Simulation summary

crystal; space group; system; functional; result; observed
Zn₂Bi; #141; -; DFT-PBEsol; lowest q = 0 optical phonon frequency ν_opt (minus sign if imaginary) 38.76 cm-1; -
CdI2-type HfSe₂; -; -2% (0001) biaxial strain; PET-MAD-S 1.6+D3(BJ) (machine-learned potential); lowest q = 0 optical phonon frequency ν_opt (minus sign if imaginary) 111.7 cm-1; -
rock salt MgSe; -; [110] axis strained uniaxially by +0.75%; DFT-PBE; "lowest q = 0 optical phonon frequency ν_opt (minus sign if imaginary) 166.5 cm-1; mean high-frequency relative permittivity 6.624; directionally averaged long-wavelength refractive index 2.574"; "unstrained MgSe (halite type, Fm-3m): refractive index = 2.48 (at 589 nm); unstrained MgSe (rock-salt, Fm-3m): electronic permittivity = 5.95"
Ga₃Al₄As₇; #160; ordered R3m structure with 29% unlike-atom pairs; GFN1-xTB (tight binding); lowest q = 0 optical phonon frequency ν_opt (minus sign if imaginary) 28.69 cm-1; -
Al₇PAs₆; #44; -; PET-OMat-S (machine-learned potential); lowest q = 0 optical phonon frequency ν_opt (minus sign if imaginary) 59.58 cm-1; -
CdHgSeTe; #25; -; Stillinger-Weber (force field); lowest q = 0 optical phonon frequency ν_opt (minus sign if imaginary) 71.47 cm-1; -
BiI₃; #162; -; PBE+D3(BJ); "lowest q = 0 optical phonon frequency ν_opt (minus sign if imaginary) 34.02 cm-1; mean high-frequency relative permittivity 6.823; directionally averaged long-wavelength refractive index 2.612; birefringence (n_e − n_o) -0.335"; BiI3 (R-3): electronic permittivity = 6.4 (along c), refractive index = 3.13 (single crystal, at 1000 nm), size of the birefringence = 0.22 (single crystal, at 1200 nm, 295 K, uniaxial negative)
Cs₂PdF₆; #225; cell parameters taken from Rb₂PdF₆; DFT-PBEsol; lowest q = 0 optical phonon frequency ν_opt (minus sign if imaginary) 73.99 cm-1; -
MgZnHf₂O₆; #146; -; SevenNet-0+D3(BJ) (machine-learned potential); lowest q = 0 optical phonon frequency ν_opt (minus sign if imaginary) 111.9 cm-1; -
B₂NP; #156; -; DFT (LDA); lowest q = 0 optical phonon frequency ν_opt (minus sign if imaginary) 271.0 cm-1; -
magnesite (MgCO₃); #167; +1% (0001) biaxial strain; optB88-vdW; lowest q = 0 optical phonon frequency ν_opt (minus sign if imaginary) 216.3 cm-1; -
zinc blende HgSe; -; +2.4% (001) biaxial strain; Stillinger-Weber (force field); lowest q = 0 optical phonon frequency ν_opt (minus sign if imaginary) 211.0 cm-1; -
Sr2LaTaO6; P4/mmm; -; MACE-MPA-0 (machine-learned potential); lowest q = 0 optical phonon frequency ν_opt (minus sign if imaginary) -273.5 cm-1; -
InAlSb2; P3m1; +1% biaxial strain in the (0001) plane, other dimensions held; DFT-PBEsol; lowest q = 0 optical phonon frequency ν_opt (minus sign if imaginary) 36.76 cm-1; -
1T-NbSe₂; -; -; optB88-vdW; lowest q = 0 optical phonon frequency ν_opt (minus sign if imaginary) 142.7 cm-1; -
ScGaZnO₄; #160; cell parameters taken from InGaZnO₄; DFT-PBEsol; lowest q = 0 optical phonon frequency ν_opt (minus sign if imaginary) 102.7 cm-1; -
B2 AuZn; #221; +2% (001) biaxial strain; PET-MAD-S 1.6 (machine-learned potential); lowest q = 0 optical phonon frequency ν_opt (minus sign if imaginary) 122.7 cm-1; -
ordered Hg₀.₃₇₅Zn₀.₆₂₅Se; #156; -; PET-OMat-S (machine-learned potential); lowest q = 0 optical phonon frequency ν_opt (minus sign if imaginary) 17.21 cm-1; -
CSi₃; #115; -; DFT-PBEsol; lowest q = 0 optical phonon frequency ν_opt (minus sign if imaginary) 178.7 cm-1; -
Ta2P3; Pnma; -; PET-OMAD-S (machine-learned potential); lowest q = 0 optical phonon frequency ν_opt (minus sign if imaginary) 42.65 cm-1; -
TiPb₂TaO₆; #225; -; SevenNet-0 (machine-learned potential); lowest q = 0 optical phonon frequency ν_opt (minus sign if imaginary) -58.85 cm-1; -
NbMoCo₆; #187; -; PET-OMat-S (machine-learned potential); lowest q = 0 optical phonon frequency ν_opt (minus sign if imaginary) 122.9 cm-1; -
ScIn3N4; Pm-3m; +2.4% uniaxial strain along [111]; DFT-PBE; lowest q = 0 optical phonon frequency ν_opt (minus sign if imaginary) 112.3 cm-1; -
w-BN; -; -1.5% (0001) biaxial strain; DFT-PBEsol; lowest q = 0 optical phonon frequency ν_opt (minus sign if imaginary) 470.7 cm-1; -
cubic WO₃; -; -; DFT-PBE; lowest q = 0 optical phonon frequency ν_opt (minus sign if imaginary) -272.1 cm-1; -
ordered Hf₀.₂₅Zr₀.₇₅Si; #47; -; PET-OMAD-S (machine-learned potential); lowest q = 0 optical phonon frequency ν_opt (minus sign if imaginary) -59.11 cm-1; -
FeCrB₇C; #6; -; MACE-MPA-0 (machine-learned potential); lowest q = 0 optical phonon frequency ν_opt (minus sign if imaginary) 193.2 cm-1; -
TiSSe; -; ultrathin sheet; GFN1-xTB (tight binding); lowest q = 0 optical phonon frequency ν_opt (minus sign if imaginary) 159.6 cm-1; -
ZnTiO3; Pm-3m; at 8 GPa; PBEsol+U; lowest q = 0 optical phonon frequency ν_opt (minus sign if imaginary) -335.4 cm-1; -
SnSiS4; P2; -; MACE-MPA-0 (machine-learned potential); lowest q = 0 optical phonon frequency ν_opt (minus sign if imaginary) 12.86 cm-1; -
KLiTa₂O₆; #25; -; MACE-MPA-0 (machine-learned potential); lowest q = 0 optical phonon frequency ν_opt (minus sign if imaginary) 71.66 cm-1; -
Co3Cu; P-6m2; -; PET-OMat-S (machine-learned potential); lowest q = 0 optical phonon frequency ν_opt (minus sign if imaginary) 87.98 cm-1; -